Simulation summary

RhY₃ in #62, (100) face, film thickness 3.5 Å by r²SCAN => WF 3.03 eV
Zr₄Mg₃ in #176, Sn-on-Mg substitution (Sn_Mg), 1 out of 12 by r²SCAN => a 8.543 Å, lattice parameter c 5.018 Å, ⟨d⟩ from the doped site to its 12 NNs 3.164 Å, volumetric strain based on volume per atom -0.287 %
Ir₆TiMg₅ in #71, (001) face, film thickness 6.5 Å by HSE (remark: doubtful: it includes the strain energy of another functional's geometry) => surface formation energy 1.94 J/m2
NbTi₈ in #139, (001) face, film thickness 8.0 Å by HSE (remark: doubtful: it includes the strain energy of another functional's geometry) => surface formation energy 1.81 J/m2
CuTi₃ in #123 by GGA-PBEsol => calculated band-gap energy 0.00 eV
Ti₂CaO₄ in #63, Zr-on-Ti substitution (Zr_Ti), 1 out of 12 by r2SCAN+rVV10 => energy of substitution 0.02 eV
Ca4Zr3TaN8 in R-3m, Hf substituting for Zr, 1 in 6 by HSE => energy of substitution -0.11 eV
Mn₂TiO₆ in #162, (101̄0) face, film thickness 16.5 Å by PBEsol+U (remark: not the ground state; doubtful: it includes the strain energy of another functional's geometry) => surface formation energy 2.25 J/m2
Pt₃CaB in #162, neutral Pt vacancy (V_Pt), simulation box of 30 atoms by r²SCAN => average DOS within approximately ±0.4 eV of the Fermi level 0.309 states/eV per atom
In₄Na₄As₃P in #1 by r²SCAN => enthalpy of formation -0.48 eV atom⁻¹
Mg2SiO4 in Fd-3m, Zr substituting for Mg, 1 in 8 by TASK => calculated largest gap near EF 4.956 eV, calculated occupied-unoccupied gap 1.485 eV [measured: undoped Mg2SiO4 (forsterite, Pnma): band gap = 8.8 eV]
Ca₂SiS₄ in #70, (001) face, film thickness 11.2 Å by GW (G0W0@PBEsol) => calculated Eg^dir 4.820 eV
Co8Al in I4/mmm, (001) surface, 7.0 Å film by GGA-PBEsol => net magnetization 1.38 Bohr magnetons per atom
Ir₂BaAs₂ in #139, (100) face, film thickness 6.1 Å by DFT-LDA => WF 4.16 eV
rock-salt KCl in Fm-3m by AM05 => longitudinal acoustic velocity (polycrystalline average) 3.857 km/s, transverse acoustic velocity vT in polycrystalline form 2.204 km/s, Debye temperature from elastic wave velocities 229.2 K [measured: longitudinal speed of sound = 3.929 km/s (rock salt, single crystal, 298 K, Hill average of single-crystal elastic constants, ultrasonic pulse), transverse speed of sound = 2.17 km/s (from the shear modulus and density), Debye temperature = 230 K (sylvite)]
B₅N₄P in #119 by GGA-PBEsol (remark: doubtful: the average over energy may be far from the value at the Fermi level itself, and can even change the other way) => average DOS within approximately ±0.4 eV of the Fermi level 0.021 states/eV per atom
Fe₃RuTa₂ in #194 by r2SCAN+rVV10 => average DOS within approximately ±0.4 eV of the Fermi level 0.974 states/eV per atom, degree of spin polarisation around EF 4.15 %, maximum site-projected spin moment 2.529 μ_B
Mg3Y3Ir2Au, (10-10) film, about 13 Å thick (on the ordered crystal's own axes), with La for the outermost Y by HSE => average DOS within approximately ±0.2 eV of the Fermi level 0.486 states/eV per atom
Pt₅Co in #65, (010) face, film thickness 11.6 Å by GGA-PBEsol => surface formation energy 2.10 J/m2
hexagonal Ga₂S₃ in #169, Se-on-Ga substitution (Se_Ga) (site 1 of 2), 1 out of 12 by MGGAC => net spin magnetic moment per cell 1.003 μ_B, maximum site-projected spin moment 0.283 μ_B
Ga5AlP6 in Pmm2, neutral Al-on-P antisite (site 2 of 4), 24-atom cell by optB86b-vdW (remark: doubtful) => net spin magnetic moment per cell 0.280 μ_B, maximum site-projected spin moment 0.021 μ_B
SrAsH in #11, neutral Sr vacancy (V_Sr), simulation box of 48 atoms by GGA-PBEsol => calculated largest gap near EF 0.537 eV, calculated occupied-unoccupied gap 0.000 eV
SnPdAg₂F₈ in #2, (110) face, film thickness 7.5 Å by r²SCAN => E_vac − E_VBM 6.88 eV
Ba3Al2Sn2 in Immm, (100) surface, 6.9 Å film by r²SCAN => average DOS within approximately ±0.2 eV of the Fermi level 0.792 states/eV per atom
AlMo₂C in #160, (112̄0) face, film thickness 9.0 Å by DFT-LDA => average DOS within approximately ±0.2 eV of the Fermi level 0.773 states/eV per atom
MoTa₃ in #11, (010) face, film thickness 9.2 Å by r2SCAN+SOC => WF 4.79 eV
AuZr₃N in #221 by optB86b-vdW => atomic volume 17.4 Å3/atom
Ag₃As₂O₈ in #2, neutral Li interstitial (Liᵢ), 26-atom simulation cell, with respect to the elemental phases by DFT-LDA (remark: doubtful: it includes the strain energy of another functional's geometry) => formation enthalpy -4.02 eV
LaNiSi2 in R-3m by r²SCAN => average DOS within approximately ±0.2 eV of the Fermi level 0.371 states/eV per atom, average Fermi velocity 5.559 10⁵ m/s
AgYCa₂Se₄ in #10 by GGA-PBEsol => atomic volume 24.2 Å3/atom
BiSrK in #194, (101̄0) face, film thickness 20.4 Å by HSE (remark: doubtful: it includes the strain energy of another functional's geometry) => surface formation energy 0.81 J/m2
GaPtCoMn, (110) thin film, thickness ≈ 8 Å by HSE => average DOS within approximately ±0.2 eV of the Fermi level 0.282 states/eV per atom, degree of spin polarisation around EF -9.51 %, maximum site-projected spin moment 4.291 μ_B